compound & space group & case & experiment & functional & remark & result \\
\hline
trigonal Cu$_2$CoAl & P$\bar{3}$m1, no. 164 & +0.75% uniaxial strain along [0001] & - & GGA-PBE & - & net magnetization 0.00 μB per atom \\
trigonal Mg$_3$P$_2$ & P$\bar{3}$m1, no. 164 & - & Mg3P2 (Pn-3m): volume = 20.75 Å³/atom (diffraction) & r2SCAN+D3(BJ) & - & atomic volume 18.9 Å^3/atom \\
WV3Se6Te2 & P3m1 & - & - & rev-vdW-DF2 & - & formation enthalpy -0.56 eV/atom \\
tetragonal CoPd$_6$Si & P4/mmm, no. 123 & - & - & GGA-PBE & - & average DOS within approximately ±0.4 eV of the Fermi level 1.003 states/eV per atom; maximum local spin moment 2.118 μ_B \\
tetragonal Nb$_2$CrB$_2$ & P4/mbm, no. 127 & - & - & r²SCAN & - & average DOS within approximately ±0.2 eV of the Fermi level 0.325 states/eV per atom \\
SnS2 & - & sheet, +4% uniaxial strain along a shortest lattice vector, other dimensions held & - & PBEsol0 & - & CBM depth below vacuum 4.95 eV \\
HgNiAs & P4/nmm & at 1.5 GPa & - & PBE+SOC & - & calculated band gap 0.00 eV \\
monoclinic Ge$_2$Sb$_4$SeTe$_7$ & Cm, no. 8 & -2.4% uniaxial strain along [010] & - & rVV10 & - & elastic strain energy 3.082 meV atom⁻¹; uniaxial stress (tension positive) -1.289 GPa \\
Pd3Ni3GeSi2 & P-6 & -3% biaxial strain in the (0001) plane, other dimensions held & - & SevenNet-0 (machine-learned potential) & - & elastic strain energy 30.28 meV atom⁻¹; mean in-plane stress σ$_∥$ (positive = tensile) -13.32 GPa \\
monoclinic HfTi$_2$N$_3$ & P2/m, no. 10 & - & - & PBE+SOC & - & calculated band gap 0.00 eV \\
BiFe$_{2}$O$_{6}$Ti & R3, no. 146 & -2.25% [0001] uniaxial strain & - & SevenNet-0 (machine-learned potential) & not the ground state & atomic volume 11.9 Å^3/atom \\
AgBiSe2 & R-3m & - & AgBiSe2 (P-3m1): volume = 24.80 Å³/atom (diffraction) & GGA-PBE & - & atomic volume 33.4 Å^3/atom \\
TiSnF$_8$ & - & free-standing 2D crystal, +2% biaxial strain in its plane & - & LAK & - & CBM depth below vacuum 6.83 eV \\
monoclinic TiVO$_4$ & Pc, no. 7 & - & - & GGA-PBEsol & doubtful: the average over energy may be far from the value at the Fermi level itself, and can even change the other way & average DOS within approximately ±0.4 eV of the Fermi level 0.381 states/eV per atom \\
rhombohedral Li$_3$BiTe$_3$ & R3c, no. 161 & - & - & GGA-PBEsol & - & compression modulus 19 GPa \\
orthorhombic Fe$_2$IrPd$_2$Ni$_3$ & Pmm2, no. 25 & - & - & GGA-PBE & doubtful & average DOS within approximately ±0.2 eV of the Fermi level 0.881 states/eV per atom \\